With PET-MAD-S 1.6+D3(BJ) (machine-learned potential), we obtain for Ca2 O6 Sn1 Zr1 (Fm-3m) (pressure: 15 GPa) (remark: without LO-TO splitting) a highest zone-center phonon frequency of 1001 cm-1.
Calculations on As1 Br1 Na1 Y1 (R3m) ((0001)-plane biaxial strain: -2%) with PET-OMAD-S (machine-learned potential) (remark: without LO-TO splitting) yield a highest zone-center phonon frequency of 218 cm-1.
With DFT-PBEsol, we obtain for ordered SnS0.5Se0.5 (P4/mmm) (remark: without LO-TO splitting) a highest zone-center phonon frequency of 98 cm-1.
Calculations on C1 In2 N1 Ti4 (P-3m1) with MACE-MPA-0 (machine-learned potential) (remark: without LO-TO splitting) yield a highest zone-center phonon frequency of 529 cm-1.
Calculations on F1 Li1 (Fm-3m) (+0.8% uniaxial deformation along [001]) with DFT (LDA) (remark: without LO-TO splitting) yield a highest zone-center phonon frequency of 357 cm-1. Measurements on unstrained F1 Li1 (Fm-3m) find a highest zone-centre phonon of 305.2 cm⁻¹.
Calculations on a 2D slab of ordered AlSe0.5S0.5 (in the Ga2SeS lattice) with CHGNet 0.3.0 (machine-learned potential) (remark: without LO-TO splitting) yield a highest zone-center phonon frequency of 445 cm-1.
With PET-MAD-S 1.6 (machine-learned potential), we obtain for Ge2 Si1 Ta1 (P3m1) (remark: without LO-TO splitting) a highest zone-center phonon frequency of 405 cm-1.
With PET-OMat-S (machine-learned potential), we obtain for Au1 Sn3 (P4/mmm) (remark: without LO-TO splitting) a highest zone-center phonon frequency of 129 cm-1.
Calculations on C1 Ge3 Nb2 Si2 (Amm2) with PET-OMat-S (machine-learned potential) (remark: without LO-TO splitting) yield a highest zone-center phonon frequency of 745 cm-1.
With PET-OMat-S (machine-learned potential), we obtain for Zr2FeNi3 (R-3m) (remark: without LO-TO splitting) a highest zone-center phonon frequency of 318 cm-1.
With MEAM (force field), we obtain for Al1 Ti1 (P-6m2) (pressure: 4 GPa) (remark: without LO-TO splitting) a highest zone-center phonon frequency of 456 cm-1.
With PET-OMat-S (machine-learned potential), we obtain for AlP (F-43m) (on the lattice of AlAs) (remark: without LO-TO splitting) a highest zone-center phonon frequency of 370 cm-1. Experimentally, unstrained AlP (zincblende, F-43m) has a zone-centre TO phonon of 54.5 meV, or 440 cm⁻¹.
Calculations on wurtzite CdTe (pressure: 0.5 GPa) with Stillinger-Weber (force field) (remark: without LO-TO splitting) yield a highest zone-center phonon frequency of 206 cm-1. In experiments on CdTe (F-43m) at ambient pressure, the highest zone-centre phonon is 141 cm⁻¹ (Raman scattering).
With SevenNet-0+D3(BJ) (machine-learned potential), we obtain for Ca1 I2 O2 Zr1 (P4mm) (remark: without LO-TO splitting) a highest zone-center phonon frequency of 480 cm-1.
With GFN1-xTB (tight binding), we obtain for Pt1 S1 (P4_2/mmc) (under biaxial strain of +1.5% in the (100) plane, other dimensions fixed) (remark: without LO-TO splitting) a highest zone-center phonon frequency of 352 cm-1.
With DFT-PBE, we obtain for wurtzite GaP (P63mc) (remark: without LO-TO splitting) a highest zone-center phonon frequency of 354 cm-1. Measurements on GaP (F-43m) find a highest zone-centre phonon of 364.2 cm⁻¹ (far-infrared ellipsometry).